MgCdZnO3 in P3m1, trigonal, +0.75% uniaxial strain along [1-100] by WC -> average electron effective mass 0.19 m_e
EuInO2Cl in Cmcm, orthorhombic by PBE+U -> formation energy -2.3 eV/atom
V2S5 in Pmmn, orthorhombic by PBE -> structural energy difference relative to the Cmmm form -118.9 meV atom⁻¹
Ni2In3 in P-3m1, -1% biaxial strain in the (0001) plane by PET-OMat-S (machine-learned potential) -> strain energy 2.016 meV atom⁻¹, mean in-plane normal stress in the tension-positive convention -1.807 GPa
GaInO3 in R-3, rhombohedral by HSEsol -> calculated E_g 3.3 eV; vs experiment: GaInO3 (β-Ga2O3 type, C2/m): band gap 3.3 eV (approximate)
anti-Th3P4-type La4Bi3 by PBEsol -> calculated density 8.528 g cm⁻³, average nearest-neighbor distance 3.251 angstrom, a 9.729 angstrom, ⟨d_NN⟩ (Bi site, 8-fold coordination) 3.371 angstrom
HfWN2 in P-6m2 by r2SCAN (remark: doubtful: it includes the strain energy of another functional's geometry) -> formation energy -1.1 eV/atom
CdZnMn4O8 in F222, +3% biaxial strain in the (001) plane, other dimensions held by LDA+U -> largest local magnetic moment (spin contribution) 3.825 μ_B
alpha-W2C in P-3m1, trigonal by PET-OMAD-S (machine-learned potential) -> B_0 310 GPa
simple cubic As by PW91 (remark: doubtful) -> average electron speed at the Fermi level 15.85 10⁵ m/s
W3MoS4Se4 in Pmm2, orthorhombic, at 2 GPa by HSE06@PBE -> calculated E_g 1.2 eV
Al2SbCl in R-3m, on the lattice of In2SbCl by PBEsol -> average nearest-neighbor distance 2.986 angstrom, ⟨d_NN⟩ (Al site, 6-fold coordination) 3.066 angstrom
AgNiAsCl in R3m by PBEsol -> average electron speed at the Fermi level 2.812 10⁵ m/s
SiGe in P-6m2, hexagonal by CHGNet 0.3.0 (machine-learned potential) -> lowest zone-center optical phonon frequency (negative if imaginary) 28.12 cm^-1
Ba2TiTaO6 in P4/mmm, tetragonal, -1% biaxial strain in the (100) plane by PBE -> unit-cell parameter c 8.077 angstrom, calculated density 7.475 g cm⁻³, average nearest-neighbor distance 2.168 angstrom, shortest center-to-vertex distance in the Ba coordination polyhedron 2.776 angstrom, distance from Ba to its farthest first-shell neighbor 2.953 angstrom, strain perpendicular to the (100) plane 0.621 %
L10 CoPt, spins ferromagnetic by PBEsol -> a 2.659 angstrom, unit-cell parameter c 3.673 angstrom, calculated density 16.24 g cm⁻³, average nearest-neighbor distance 2.628 angstrom; vs experiment: CoPt (P4/mmm): a = 2.691, c = 3.684 Å (diffraction); CoPt (phase not stated): density 15.7 g/cm³ (X-ray density)